Computed values

mBEEF predicts that RuPt4 (No. 87) has a formation energy of -0.02 eV per atom.
r2SCAN predicts that Ca2Zn2AsS2Cl (No. 44) has a density of 3.572 g/cm³, a mean distance to the nearest neighbour of 2.494 Å, a lattice constant a of 5.170 Å, a lattice constant b of 5.795 Å, a lattice constant c of 11.96 Å and a mean distance from the Zn site to its 6 nearest neighbours of 2.883 Å.
HSE06 gives LaPd4Zn (No. 65) a lowest optical phonon at the zone centre (negative if imaginary) of 54.12 cm⁻¹.
PBEsol gives YRu2GeSi (I4mm) a bulk modulus of 156 GPa.
PBEsol gives Y4ZnGe3 (No. 123) (remark: without LO-TO splitting) a highest zone-center phonon frequency of 212 cm⁻¹.
HSE06 predicts that Ta4VC2N3 (No. 156) has a density of states within about 0.2 eV of the Fermi level of 0.356 states/eV per atom.
HSE06 predicts that ZrTiO4 (No. 5) (ε_biax = -1.5% in the (001) plane) has a calculated band gap of 4.03 eV. In experiments on unstrained ZrTiO4 (alloy, Pbcn), the band gap is 3.65 eV (diffuse reflectance at room temperature).
PBEsol gives Cs2AuCl (Cmcm) a mean electron effective mass of 0.71 electron masses.
r2SCAN gives Be3ZnSe4 (No. 215) (external pressure of 2.5 GPa) (remark: without LO-TO splitting) a highest zone-center phonon frequency of 571 cm⁻¹.
LDA gives GeCl3 (No. 148) a volume of 26.9 Å³ per atom.
r2SCAN gives NiAlGe (No. 216) (uniaxially strained by +2.4% along [110]) a volume of 14.7 Å³ per atom.
SCAN+rVV10 gives Ga2At3 (No. 141) (ε_biax = -0.75% in the (110) plane) a volume of 35.6 Å³ per atom.
r2SCAN predicts that CsBrF6 (No. 166) (fixed CsClF6 cell) has a mean distance to the nearest neighbour of 2.045 Å and a mean distance from the Br site to its 6 nearest neighbours of 1.879 Å.
PBEsol gives YInSi2O7 (No. 5) a static dielectric constant of 9.3.
AM05 gives Mn3Fe5 (R32) a density of states within about 0.2 eV of the Fermi level of 1.827 states/eV per atom, a spin polarisation near the Fermi level of 13.25 % and a largest spin moment on one atom of 2.566 μB.
PBEsol predicts that Co2HfSi2 (I4/mmm) (+3.6% shear strain between [100] and [001]) has a calculated band gap of 0.00 eV.
PBEsol gives TiNb4 (C2/m) a density of states within about 0.2 eV of the Fermi level of 1.496 states/eV per atom.
r2SCAN gives β-PtO2 (No. 58) (remark: without LO-TO splitting) a highest zone-center phonon frequency of 709 cm⁻¹. Measurements on PtO2 (α, P-3m1) find a highest zone-centre phonon of 560 cm⁻¹ (Eg, highest of Raman-active modes only, Raman scattering).
PBEsol predicts that Sc8S5O7 (No. 5) has a formation energy of -2.79 eV per atom.
DD-r2SCANH predicts that zincite (ZnO) (ε_biax = -1.5% in the (10-10) plane) has a calculated smallest direct gap of 3.364 eV. Measurements on unstrained ZnO (wurtzite, P63mc) find a band gap of 3.35 eV (300 K, direct).
SCAN gives PbSbO2Br (I4mm) a volume of 19.5 Å³ per atom.
HISS gives V2Fe (P-3m1) a lowest optical phonon at the zone centre (negative if imaginary) of 271.4 cm⁻¹.
RS-DDH predicts that Zn3MoO6 (No. 146) (ε_biax = -1% in the (0001) plane) has a calculated smallest direct gap of 3.391 eV.
HSE06 gives Ca3AlGa2Si2NbO14 (No. 5) (uniaxially strained by +0.5% along [100]) a calculated band gap of 5.43 eV.
PBEsol predicts that K3Nb2BiO9 (P-3m1) has a lowest optical phonon at the zone centre (negative if imaginary) of 99.14 cm⁻¹, a mean electronic relative permittivity of 6.055 and a long-wavelength refractive index (mean over directions) of 2.461.
r2SCAN gives WRh (Pmma) (+2.4% biaxial strain in the (010) plane) a lattice constant a of 4.531 Å, a lattice constant b of 2.710 Å, a lattice constant c of 4.936 Å, a density of 15.71 g/cm³, a mean distance to the nearest neighbour of 2.710 Å and a shortest distance from Rh to its first shell of neighbours of 2.710 Å.
r2SCAN gives W2AuPd3 (No. 25) (uniaxially strained by +2.4% along [001]) a volume of 15.4 Å³ per atom.
r2SCAN+D3(BJ) predicts that Ta2Sn2S7Se (No. 156) (uniaxially strained by -0.75% along [11-20]) has a mean transverse strain of 0.184 %.
PBEsol gives YSc2InN4 (No. 65) a mean electron effective mass of 0.28 electron masses.
r2SCAN predicts that NbCoNiAl (No. 216) (external pressure of 4.5 GPa) (remark: without LO-TO splitting) has a highest zone-center phonon frequency of 322 cm⁻¹.
rVV10 gives Ca2Zn3O5 (R3m) a hole mass (harmonic mean over directions) of 0.962 m_e.
HSE06 predicts that Sc2WB6 (No. 191) (remark: doubtful: it includes the strain energy of another functional's geometry) has a formation energy of -0.83 eV per atom.